1. Ba2TmInSe5 (Cmc2_1): HSE06 (remark: 4f levels left out) calculated least direct gap 2.08 eV
2. ErBe3P3 (R-3): HSE06 (remark: 4f levels left out) calculated least direct gap 1.69 eV
3. C20H36N6NiS2 (P-1): HSE06 calculated least direct gap 3.73 eV, calculated band gap with spin-orbit coupling 3.72 eV
4. SbF3 (Imm2): HSE06 calculated least direct gap 6.74 eV, calculated band gap with spin-orbit coupling 6.53 eV, calculated least direct gap with spin-orbit coupling 6.69 eV; vs observed: SbF3 (Ama2): optical gap 4.3 eV (UV-vis-NIR absorption edge)
5. GaAsO4 (Cmcm): r2SCAN calculated least direct gap 2.91 eV
6. Ba5Te4S (Immm): HSE06 calculated least direct gap 2.41 eV, calculated band gap with spin-orbit coupling 2.04 eV, calculated least direct gap with spin-orbit coupling 2.22 eV
7. NaMn(SO4)2 (C2/m): HSE06 calculated least direct gap 2.86 eV
8. CdInPS (R3m): r²SCAN+rVV10 calculated least direct gap 1.14 eV
9. BaAl(BO3)F2 (P-62c): GW (G0W0@r²SCAN) calculated least direct gap 10.03 eV, quasiparticle weight at valence top 0.81, quasiparticle weight at conduction bottom 0.87, calculated band gap with spin-orbit coupling 9.93 eV, calculated least direct gap with spin-orbit coupling 10.02 eV; vs observed: optical gap 7.52 eV (UV absorption edge)
10. C4H8N2O2S (P-1): HSE06 calculated least direct gap 3.51 eV, calculated band gap with spin-orbit coupling 3.46 eV
11. LiReBr6 (C2/m): HSE06 calculated least direct gap 0.11 eV
12. Rb2AuAs (Cmcm): HSE06 calculated least direct gap 1.55 eV, calculated band gap with spin-orbit coupling 1.48 eV, calculated least direct gap with spin-orbit coupling 1.48 eV
13. TlLaP2S6 (P21/c): HSE06 calculated least direct gap 3.56 eV, calculated band gap with spin-orbit coupling 3.45 eV, calculated least direct gap with spin-orbit coupling 3.53 eV
14. Sr2CuPdO5 (Cmc2_1): HSE06 calculated least direct gap 1.54 eV
15. Ba2CdAmO6 (Fm-3m): HSE06 calculated least direct gap 2.41 eV
16. Tl2Zn2CrSe4 (C2/m): HSE06 calculated least direct gap 2.12 eV, calculated band gap with spin-orbit coupling 1.46 eV
17. (NH4)2CO3·H2O (Pnma): HSE06 calculated least direct gap 6.17 eV, calculated band gap with spin-orbit coupling 6.11 eV
18. CaBiTi(PO4)3 (R3c): r2SCAN calculated least direct gap 1.85 eV, calculated band gap with spin-orbit coupling 1.84 eV
19. Ni2SnS3 (P-3m1): HSE06 calculated least direct gap 0.62 eV
20. NiVF6 (P-1): GW (G0W0@r²SCAN) calculated least direct gap 2.86 eV, calculated band gap with spin-orbit coupling 2.84 eV, quasiparticle weight at valence top 0.68, quasiparticle weight at conduction bottom 0.67
21. Tl3Re2OCl10 (I4/mmm): r²SCAN+rVV10 calculated least direct gap 0.34 eV, calculated band gap with spin-orbit coupling 0.19 eV
22. La3YSe6 (R-3): HSE06 calculated least direct gap 3.23 eV, calculated band gap with spin-orbit coupling 3.07 eV, calculated least direct gap with spin-orbit coupling 3.10 eV
23. VCoAs (Pnma): r2SCAN calculated least direct gap 0.37 eV
24. Cs2PdPu3O12 (C2/m): HSE06 calculated least direct gap 1.37 eV
25. Ra3Ta2VO9 (P-3m1): r²SCAN+U calculated least direct gap 1.81 eV, calculated band gap with spin-orbit coupling 1.58 eV
26. C26H28CoN4O12 (P-1): r²SCAN+rVV10 calculated least direct gap 1.79 eV
27. C10H6F4O4 (P2_1/c): HSE06 calculated least direct gap 4.04 eV, calculated band gap with spin-orbit coupling 4.01 eV
28. LiCuP2O6 (C2/c): HSE06 calculated least direct gap 4.27 eV, calculated band gap with spin-orbit coupling 4.06 eV
29. Ra2LuBiO6 (Fm-3m): r2SCAN calculated least direct gap 2.14 eV, calculated band gap with spin-orbit coupling 2.00 eV
30. FeTe2O5Br (P2_1/c): HSE06 calculated least direct gap 2.91 eV, calculated band gap with spin-orbit coupling 2.85 eV
31. Na2Ca3PuS6 (C2/m): HSE06 calculated least direct gap 1.95 eV
32. AsS2 (P2_1): HSE06 calculated least direct gap 2.06 eV, calculated band gap with spin-orbit coupling 2.06 eV